Formula; Space group; Case; experiment; Theory; Remark; Result
hexagonal LaCl3; -; -; optical gap = 6.53 eV (10 K, luminescence excitation spectrum); HSE06; -; calculated direct gap Eg,dir 5.759 eV
Zn; Fm-3m; -; -; MACE-MPA-0 (machine-learned potential); -; "elastic tensor component C11 93.47 GPa; elastic tensor component C12 47.18 GPa; elastic tensor component C44 -1.84 GPa"
CuAlTe2; No. 122; -; -; PET-OMat-S (machine-learned potential); -; volume per atom 28 Å^3/atom
PtPdS4; No. 10; -; -; LDA; -; volume per atom 16 Å^3/atom
Ge7Si3; No. 8; substitutional In on the Si site (In_Si) (site 3 of 3), 1 of 9 replaced; -; optB88-vdW; doubtful: it includes the strain energy of another functional's geometry; substitutional energy 0.5 eV
VAsBr; P3m1; sheet, 2 layers; -; PBE+D2; -; magnetic moment 0.2 Bohr magnetons per atom
tetragonal AgO; -; (001) surface plane, film 4.6 angstroms in thickness; -; PBEsol; -; surface energy per unit area 1.0 J m-2
AgCuAl4; No. 67; -; -; PBEsol; -; calculated band gap Eg 0.0 eV
Ga2Al2P3As; Amm2; -; -; GFN1-xTB (tight binding); -; volume per atom 22 Å^3/atom
CaAl2Si2; -; (11-20) slab, thickness ≈ 8 Å, Sr substituted for the outermost Ca; -; PBEsol; -; calculated band gap Eg 0.3 eV
Zn2SeS; No. 115; -; -; Stillinger-Weber (force field); -; volume per atom 21 Å^3/atom
Sr2ZrPbO6; No. 127; -; -; PBEsol; -; average electron effective mass 0.32 m0
rock salt SrO; -; -; volume = 17.18 Å³/atom (diffraction); MACE-MPA-0 (machine-learned potential); -; volume per atom 18 Å^3/atom
vacancy-ordered double perovskite Rb2SnBr6; -; (111) surface plane, film 12.3 angstroms in thickness; -; MACE-MPA-0 (machine-learned potential); -; surface energy per unit area 0.0 J m-2
Si3C; R3m; (11-20) surface, 9.9 Å film; -; LDA; -; electron work function 4.9 eV
GeTiSn2O8; R3m; -; -; rigid-ion Morse (force field); doubtful: the cell and its end members may not have kept one structure; energy relative to the composition-weighted average of GeTi3O8 and GeSn3O8 in their R3m forms -9.233 meV/atom